In experiments on Cu (Fm-3m), the longitudinal speed of sound is 4700 m/s (mean value), the transverse speed of sound is 2325 m/s (298 K, annealed) and the Debye temperature is 315 K (3-layer polytype, calorimetric, fitted where Cm = half of 3R). When Cu (Fm-3m) is calculated with GFN1-xTB (tight binding), the longitudinal speed of sound in a polycrystal is 3.620 km/s, the transverse speed of sound in a polycrystal is 1.632 km/s and the elastic Debye temperature is 227.6 K.

Experiment gives Ru (P63/mmc) a longitudinal speed of sound of 6530 m/s, or 6.53 km/s and a Debye temperature of 555 K (compiled low-temperature limit). Experiment gives Ru (hcp, P63/mmc) a transverse speed of sound of 3740 m/s. When face-centered cubic ruthenium metal is calculated with GFN1-xTB (tight binding), the longitudinal speed of sound in a polycrystal is 5.920 km/s, the transverse speed of sound in a polycrystal is 3.569 km/s and the elastic Debye temperature is 487.1 K.

We ran MACE-MPA-0 (machine-learned potential) on Nb2Cd3As4 (P-43m) and found that its longitudinal speed of sound in a polycrystal is 3.644 km/s, its transverse speed of sound in a polycrystal is 1.663 km/s and its elastic Debye temperature is 191.5 K.

Experimentally, Si (Fd-3m) has a longitudinal speed of sound of 9.04 km/s and a transverse speed of sound of 5.34 km/s. Experimentally, Si (diamond-type, Fd-3m) has a Debye temperature of 636 K (calorimetric). When hexagonal diamond elemental silicon (No. 194) is calculated with r2SCAN, the longitudinal speed of sound in a polycrystal is 8.995 km/s, the transverse speed of sound in a polycrystal is 5.410 km/s and the elastic Debye temperature is 654.5 K.

When CaCu3Os4O12 (Im-3) is calculated with MACE-MPA-0 (machine-learned potential), the longitudinal speed of sound in a polycrystal is 5.627 km/s, the transverse speed of sound in a polycrystal is 2.431 km/s and the elastic Debye temperature is 370.9 K.

We ran MACE-MPA-0 (machine-learned potential) on cubic titanium orthosilicate (No. 216) (on the lattice of SnSiO4) and found that its longitudinal speed of sound in a polycrystal is 7.965 km/s, its transverse speed of sound in a polycrystal is 4.130 km/s and its elastic Debye temperature is 484.4 K.

As measured, NbN (Fm-3m) has a Debye temperature of 363 K (calorimetric, heat capacity). As measured, NbN (hexagonal epsilon-NbN, P63/mmc) has a longitudinal speed of sound of 8.77 km/s (ceramic, 300 K, ultrasonic interferometry) and a transverse speed of sound of 4.91 km/s (ceramic, 300 K, ultrasonic interferometry). We ran PBEsol on cubic niobium mononitride (No. 225) and found that its longitudinal speed of sound in a polycrystal is 7.898 km/s, its transverse speed of sound in a polycrystal is 4.059 km/s and its elastic Debye temperature is 613.4 K.

In the lab, CoSi (P213) shows a Debye temperature of 510 K (calorimetric). When B20 CoSi (P213) is calculated with PET-OMat-S (machine-learned potential), the longitudinal speed of sound in a polycrystal is 7.485 km/s, the transverse speed of sound in a polycrystal is 4.178 km/s and the elastic Debye temperature is 625.3 K.

We ran MACE-MPA-0 (machine-learned potential) on cubic Al2CoRu (No. 225) and found that its longitudinal speed of sound in a polycrystal is 7.231 km/s, its transverse speed of sound in a polycrystal is 4.201 km/s and its elastic Debye temperature is 596.2 K.

When unstrained MnNi (L1_0, P4/mmm) is measured, the Debye temperature is 422 K (calorimetric, low-temperature specific heat). We ran PBE on tetragonal MnNi (No. 123) (on the lattice of IrMn) and found that its longitudinal speed of sound in a polycrystal is 5.012 km/s, its transverse speed of sound in a polycrystal is 2.689 km/s and its elastic Debye temperature is 380.9 K.

We ran EAM (force field) on cubic Mo3Ag (No. 221) and found that its longitudinal speed of sound in a polycrystal is 4.811 km/s, its transverse speed of sound in a polycrystal is 2.252 km/s and its elastic Debye temperature is 290.6 K.

When fluorite-type nickel disilicide is calculated with PET-OMat-S (machine-learned potential), the longitudinal speed of sound in a polycrystal is 6.373 km/s, the transverse speed of sound in a polycrystal is 2.868 km/s and the elastic Debye temperature is 406.1 K.

We ran PBEsol on cubic zirconium nitride fluoride (No. 216) and found that its longitudinal speed of sound in a polycrystal is 7.186 km/s, its transverse speed of sound in a polycrystal is 3.460 km/s and its elastic Debye temperature is 514.5 K.

When B2 NiAl (Pm-3m) is calculated with EAM (force field), the longitudinal speed of sound in a polycrystal is 4.972 km/s, the transverse speed of sound in a polycrystal is 2.133 km/s and the elastic Debye temperature is 302.8 K.

We ran PBE on monoclinic SnSi7C8 (No. 6) and found that its longitudinal speed of sound in a polycrystal is 10.42 km/s, its transverse speed of sound in a polycrystal is 6.520 km/s and its elastic Debye temperature is 956.6 K.

When Sc3BBi (Pm-3m) is calculated with PET-OMat-S (machine-learned potential), the longitudinal speed of sound in a polycrystal is 5.306 km/s, the transverse speed of sound in a polycrystal is 3.305 km/s and the elastic Debye temperature is 395.2 K.

We ran LDA on tetragonal In3Mg (No. 139) and found that its longitudinal speed of sound in a polycrystal is 2.978 km/s, its transverse speed of sound in a polycrystal is 1.111 km/s and its elastic Debye temperature is 130.9 K.

When LiCdBi (F-43m) is calculated with PBEsol, the longitudinal speed of sound in a polycrystal is 2.984 km/s, the transverse speed of sound in a polycrystal is 1.611 km/s and the elastic Debye temperature is 180.5 K.

In the lab, SnTe (Fm-3m) shows a longitudinal speed of sound of 3005 m/s, a transverse speed of sound of 1750 m/s (ultrasonic pulse echo) and a Debye temperature of 132 K (cubic). We ran MACE-MPA-0 (machine-learned potential) on beta-tin monotelluride and found that its longitudinal speed of sound in a polycrystal is 3.235 km/s, its transverse speed of sound in a polycrystal is 1.822 km/s and its elastic Debye temperature is 188.7 K.

Measurements on Mg2Ge (Fm-3m) find a Debye temperature of 492 K (from elastic constants measured by sound velocities at 80-300 K). When cubic dimagnesium germanide is calculated with PBEsol, the longitudinal speed of sound in a polycrystal is 5.965 km/s, the transverse speed of sound in a polycrystal is 3.748 km/s and the elastic Debye temperature is 442.1 K.

When cubic GaNi4CuSe8 (No. 216) is calculated with MACE-MPA-0 (machine-learned potential), the longitudinal speed of sound in a polycrystal is 4.197 km/s, the transverse speed of sound in a polycrystal is 2.089 km/s and the elastic Debye temperature is 260.6 K.

When fluorite-type NbH2 (Fm-3m) is calculated with MACE-MPA-0 (machine-learned potential), the longitudinal speed of sound in a polycrystal is 6.786 km/s, the transverse speed of sound in a polycrystal is 2.932 km/s and the elastic Debye temperature is 495.9 K.

We ran SevenNet-0 (machine-learned potential) on cubic Al2CoRh (No. 225) and found that its longitudinal speed of sound in a polycrystal is 5.918 km/s, its transverse speed of sound in a polycrystal is 2.484 km/s and its elastic Debye temperature is 358.3 K.

We ran LDA on orthorhombic GaIn4P4As (No. 44) and found that its longitudinal speed of sound in a polycrystal is 4.879 km/s, its transverse speed of sound in a polycrystal is 2.666 km/s and its elastic Debye temperature is 305.5 K.

When orthorhombic AlGaB2N4 (No. 38) is calculated with PBEsol, the longitudinal speed of sound in a polycrystal is 10.71 km/s, the transverse speed of sound in a polycrystal is 6.377 km/s and the elastic Debye temperature is 1042 K.

We ran PET-MAD-S 1.6+D3(BJ) (machine-learned potential) on cubic cesium hexafluorostannate(IV) (No. 225) and found that its longitudinal speed of sound in a polycrystal is 3.155 km/s, its transverse speed of sound in a polycrystal is 2.059 km/s and its elastic Debye temperature is 244.2 K.

When cubic CrHf3N4 (No. 221) is calculated with MACE-MPA-0 (machine-learned potential), the longitudinal speed of sound in a polycrystal is 5.676 km/s, the transverse speed of sound in a polycrystal is 2.988 km/s and the elastic Debye temperature is 445.3 K.

We ran CHGNet 0.3.0 (machine-learned potential) on half-Heusler MnCoSb and found that its longitudinal speed of sound in a polycrystal is 3.926 km/s, its transverse speed of sound in a polycrystal is 1.258 km/s and its elastic Debye temperature is 166.8 K.

When cubic strontium hafnium selenide (No. 221) is calculated with MACE-MPA-0 (machine-learned potential), the longitudinal speed of sound in a polycrystal is 4.078 km/s, the transverse speed of sound in a polycrystal is 2.112 km/s and the elastic Debye temperature is 231.7 K.

We ran PET-OMat-S (machine-learned potential) on Cu3Ge (Pm-3m) and found that its longitudinal speed of sound in a polycrystal is 4.208 km/s, its transverse speed of sound in a polycrystal is 1.815 km/s and its elastic Debye temperature is 261.1 K.

When B2 MgAg (Pm-3m) is calculated with PET-OMAD-S (machine-learned potential), the longitudinal speed of sound in a polycrystal is 4.074 km/s, the transverse speed of sound in a polycrystal is 2.089 km/s and the elastic Debye temperature is 267.6 K.

We ran PET-OMat-S (machine-learned potential) on rock-salt BaSe (Fm-3m) and found that its longitudinal speed of sound in a polycrystal is 3.619 km/s, its transverse speed of sound in a polycrystal is 2.076 km/s and its elastic Debye temperature is 205.3 K.